B2 ScMg by PBE => electronic density of states near the Fermi level (within about 0.2 eV) 1.239 states/eV per atom, average vF 3.198 10⁵ m/s
Mo2ZrHfN4 (space group P4/mmm) by LDA => electronic density of states near the Fermi level (within about 0.2 eV) 0.637 states/eV per atom
rock-salt TiN (space group Fm-3m) by PBE => electronic density of states near the Fermi level (within about 0.2 eV) 0.431 states/eV per atom, average vF 6.907 10⁵ m/s, direction-averaged ωp 7.624 eV, orientationally averaged ρλ figure of merit 6.061 10⁻¹⁶ Ω m²; vs observed: plasma energy = 7 eV
Zn2SrSb2 (space group P-3m1), +4.5% (0001) biaxial strain by r2SCAN (remark: doubtful) => electronic density of states near the Fermi level (within about 0.2 eV) 0.051 states/eV per atom
WSi (space group Pm-3m) by PBEsol => electronic density of states near the Fermi level (within about 0.2 eV) 1.074 states/eV per atom, direction-averaged ωp 8.106 eV, orientationally averaged ρλ figure of merit 4.447 10⁻¹⁶ Ω m²
WZr3N4 (space group Pm-3m) by r2SCAN => electronic density of states near the Fermi level (within about 0.2 eV) 0.468 states/eV per atom
AlCuWTi (space group F-43m) by PBEsol => electronic density of states near the Fermi level (within about 0.2 eV) 0.877 states/eV per atom, average vF 2.206 10⁵ m/s, arithmetic mean of the Voigt and Reuss shear moduli 42.47 GPa, VRH-averaged elastic modulus E 117.3 GPa, elastic constant C11 193.0 GPa, elastic constant C12 150.1 GPa
Zr2CB (space group P-3m1), same cell size and shape as Zr2CN by r2SCAN => electronic density of states near the Fermi level (within about 0.2 eV) 0.452 states/eV per atom, average vF 4.577 10⁵ m/s, direction-averaged ωp 4.829 eV, ωp (basal plane) 3.681 eV, unscreened plasma frequency along c 6.547 eV, orientationally averaged ρλ figure of merit 11.50 10⁻¹⁶ Ω m²
δ′-NbN (space group P63/mmc), +2.4% biaxial strain in the (0001) plane by PBEsol => electronic density of states near the Fermi level (within about 0.2 eV) 0.244 states/eV per atom, average vF 4.833 10⁵ m/s, direction-averaged ωp 3.780 eV, ωp (basal plane) 3.527 eV, unscreened plasma frequency along c 4.240 eV, orientationally averaged ρλ figure of merit 17.69 10⁻¹⁶ Ω m²; vs observed: NbN (Fm-3m): plasma energy = 10.6 eV (film, ellipsometry), plasma energy = 7.17 eV (film, 295 K, Drude-Lorentz fit to published optical spectra)
ZnCu2Zr (space group Fm-3m) by LDA => electronic density of states near the Fermi level (within about 0.2 eV) 0.322 states/eV per atom, average vF 5.656 10⁵ m/s
diyttrium carbide (Y2C) (space group R-3m), at 1.5 GPa by PW91 => electronic density of states near the Fermi level (within about 0.2 eV) 0.924 states/eV per atom, average vF 2.229 10⁵ m/s
rock-salt hafnium carbide (space group Fm-3m), [001]–[110] shear strain: +3% by r2SCAN => electronic density of states near the Fermi level (within about 0.2 eV) 0.125 states/eV per atom, direction-averaged ωp 3.685 eV, orientationally averaged ρλ figure of merit 27.73 10⁻¹⁶ Ω m², E(ε) − E(0) 6.560 meV per atom, shearing stress (τ) 5.592 GPa
hexagonal tungsten carbide (space group P-6m2), at 7.5 GPa by PBEsol => electronic density of states near the Fermi level (within about 0.2 eV) 0.144 states/eV per atom, direction-averaged ωp 3.391 eV, ωp (basal plane) 3.428 eV, unscreened plasma frequency along c 3.316 eV, orientationally averaged ρλ figure of merit 24.22 10⁻¹⁶ Ω m², basal-plane ρλ 22.99 10⁻¹⁶ Ω m²
MgCu2-type Al2Sr by PBE => electronic density of states near the Fermi level (within about 0.2 eV) 0.515 states/eV per atom
TiMo (space group Cmmm) by PBE => electronic density of states near the Fermi level (within about 0.2 eV) 1.228 states/eV per atom, average vF 4.355 10⁵ m/s
β-Sn (space group I41/amd) by PBE+D3(BJ) => electronic density of states near the Fermi level (within about 0.2 eV) 0.475 states/eV per atom, average vF 12.79 10⁵ m/s, direction-averaged ωp 9.127 eV, ωp (basal plane) 9.423 eV, unscreened plasma frequency along c 8.504 eV, orientationally averaged ρλ figure of merit 8.293 10⁻¹⁶ Ω m²
ruthenium aluminide (RuAl) (space group P3m1) by optB86b-vdW => electronic density of states near the Fermi level (within about 0.2 eV) 0.607 states/eV per atom, average vF 3.578 10⁵ m/s
palladium(II) selenide (PdSe) (space group P4_2/mmc) by PBEsol => electronic density of states near the Fermi level (within about 0.2 eV) 0.240 states/eV per atom, average vF 2.629 10⁵ m/s, arithmetic mean of the Voigt and Reuss shear moduli 10.86 GPa, VRH-averaged elastic modulus E 31.21 GPa, elastic constant C11 112.9 GPa, elastic constant C12 45.86 GPa
MoZr2C (space group P6_3/mmc) by RPBE => electronic density of states near the Fermi level (within about 0.2 eV) 0.980 states/eV per atom
TiMoHf2N4 (space group I4/mmm), same cell size and shape as Hf2ZrTiN4 by PBEsol => electronic density of states near the Fermi level (within about 0.2 eV) 0.607 states/eV per atom
Ru2Nb (space group I4/mmm), same cell size and shape as MoRu2 by PBE => electronic density of states near the Fermi level (within about 0.2 eV) 0.939 states/eV per atom, average vF 3.968 10⁵ m/s
InBSb2 (space group P-4m2) by LAK (remark: doubtful) => electronic density of states near the Fermi level (within about 0.2 eV) 0.062 states/eV per atom
α-calcium by r2SCAN => electronic density of states near the Fermi level (within about 0.2 eV) 1.186 states/eV per atom, average vF 4.729 10⁵ m/s
CoNiSi2 (space group P4/mmm), same cell size and shape as RuCoSi2 by vdW-DF => electronic density of states near the Fermi level (within about 0.2 eV) 0.705 states/eV per atom, average vF 3.524 10⁵ m/s